{"compound": "GeO2", "space_group": "C2221", "method": "GGA-PBEsol", "theoretical smallest direct gap [eV]": 3.451, "measured": "GeO2 (rutile, P42/mnm): band gap 4.68 eV (10 K, optical absorption)"}
{"compound": "orthorhombic SiS2", "space_group": "Ibam", "method": "r2SCAN+D3(BJ)", "theoretical smallest direct gap [eV]": 3.508}
{"compound": "tetragonal CdMg4SSe4", "space_group": "I-4m2", "method": "HSE06", "theoretical smallest direct gap [eV]": 3.003, "hole mass (harmonic mean over directions) [m_e]": 0.641}
{"compound": "monoclinic Ge6S2Te3Se", "space_group": "Cm", "method": "B3LYP", "theoretical smallest direct gap [eV]": 1.097}
{"compound": "tetragonal CdSnZn2Te4", "space_group": "I-4", "system": "uniaxial strain ∥ [001]: -0.75%", "method": "GW (G0W0 from HSE06)", "theoretical smallest direct gap [eV]": 2.046}
{"compound": "trigonal GaAl3As3Sb", "space_group": "P3m1", "system": "biaxially strained by -2.4% in the (0001) plane", "method": "HSE06", "theoretical smallest direct gap [eV]": 0.997, "energy relative to the unstrained cell [meV/atom]": 14.35, "mean in-plane stress, positive in tension [GPa]": -4.057}
{"compound": "monoclinic KSbO2", "space_group": "C2/c", "method": "HSE06", "theoretical smallest direct gap [eV]": 2.913}
{"compound": "rhombohedral Hg2Mg3S4Se", "space_group": "R3m", "method": "r2SCAN+D4", "theoretical smallest direct gap [eV]": 0.581}
{"compound": "rhombohedral NaPt2Te3", "space_group": "R-3m", "method": "evGW0@r2SCAN", "theoretical smallest direct gap [eV]": 0.955}
{"compound": "tetradymite-type Bi2Te2Se", "system": "under +5.4% shear between [11-20] and [1-100]", "method": "evGW0@r2SCAN", "theoretical smallest direct gap [eV]": 0.557, "measured": "Bi2Te2Se (R-3m): band gap 0.3 eV (n-type)"}
{"compound": "BaSrCa2Sb2O", "space_group": "I4mm", "method": "BLYP", "theoretical smallest direct gap [eV]": 0.862}
{"compound": "orthorhombic Al2Te3", "space_group": "Imm2", "method": "MVS", "theoretical smallest direct gap [eV]": 1.793, "measured": "Al2Te3 (wurtzite, P63mc): optical gap 2.2 eV (300 K)"}